Computed values

compound	symmetry	system	expt.	theory	remark	result
B₂GaSb₃	#156	-	-	RPBE	-	density of states within about 0.2 eV of the Fermi level 0.057 states/eV per atom
B2 CoFe	Pm-3m	-	-	GGA-PBE	doubtful	mean Fermi velocity 3.432 10⁵ m/s
Cd₃O₁₀Se₃	#4	-4.5% (010) biaxial strain	unstrained Cd3O10Se3 (P21): band gap 4.39 eV (298 K, UV-vis diffuse reflectance)	GGA-PBE	-	calculated band gap 3.24 eV
rock-salt PbTe	-	-	smallest direct gap 0.32 eV (rocksalt, 300 K, direct)	GW (G₀W₀@LDA)	-	calculated smallest direct gap 0.905 eV
Al₂As₂GaP	#156	at 1 GPa	-	GGA-PBEsol	-	calculated band gap 1.14 eV
CNbPW	#51	-	-	GGA-PBE	-	density of states within about 0.2 eV of the Fermi level 0.496 states/eV per atom
O₄SiTi	#65	-	-	PET-MAD-S 1.6 (machine-learned potential)	-	shear modulus (Hill average) 151.6 GPa; Young's modulus (Hill average) 379.7 GPa
CdPd₂	#194	-	-	PET-MAD-S 1.6 (machine-learned potential)	-	formation energy -0.23 eV/atom
SnTe	R3m	-	SnTe (Fm-3m): volume 31.55 Å³/atom (diffraction)	PET-MAD-S 1.6 (machine-learned potential)	-	volume 32.6 Å³/atom
PtSi₄Ti₃	#6	-	-	WC	-	density of states within about 0.2 eV of the Fermi level 0.635 states/eV per atom
NiPZr₂	#11	+0.8% (001) biaxial strain	-	GGA-PBE	-	longest distance from Zr to its first shell of neighbours 2.870 Å; strain normal to the (001) plane -0.701 %
LaO₆Sb₂Sc	#160	-	-	HSE	-	calculated band gap 4.58 eV
Cd₆Se₅Te	#8	+1.6% biaxial strain parallel to (100), zero out-of-plane strain	-	bond-order (force field)	-	energy relative to the unstrained cell 4.824 meV/atom; mean in-plane stress, positive in tension 1.650 GPa
O₇Sc₂Zr₂	#227	-	-	GGA-PBEsol	-	bulk modulus 175 GPa
Ni	#194	-	Ni (Fm-3m): volume 10.94 Å³/atom (diffraction)	LDA	-	volume 10.0 Å³/atom
SnGeSi2O8	P1	-0.8% uniaxial strain along [001]	-	HSE06@PBE	-	calculated smallest direct gap 4.839 eV
18R-SZn	-	-1% uniaxial strain parallel to [0001]	-	PET-MAD-S 1.6 (machine-learned potential)	-	energy relative to the unstrained cell 0.720 meV/atom; uniaxial stress, positive in tension -1.189 GPa
B2 MnPd	#221	-	-	LDA	-	net magnetic moment 0.00 μB/atom
24R-CSi	-	+1% (0001) biaxial strain	unstrained CSi (phase not stated): electron mass 0.6 m_e (mean value)	vdW-DF	-	mean electron effective mass 0.46 m_e
wurtzite TeZn	-	-	volume 27.59 Å³/atom (diffraction)	GGA-PBE	-	volume 29.6 Å³/atom
GeSc₂Se₂Te₂	#119	-	-	GGA-PBEsol	-	volume 25.1 Å³/atom
NbO₄Ti	#119	+1.5% uniaxial strain parallel to [100]	-	GGA-PBE	-	volume 12.6 Å³/atom
AgGaO₄Zn₂	#10	at 4 GPa	-	GGA-PBEsol	-	lattice constant a 5.342 Å; lattice constant b 2.930 Å; lattice constant c 6.225 Å; density 7.039 g/cm³; mean distance to the nearest neighbour 1.994 Å; shortest distance from O to its first shell of neighbours 1.961 Å
InLiO	#123	-	-	LDA	-	volume 12.6 Å³/atom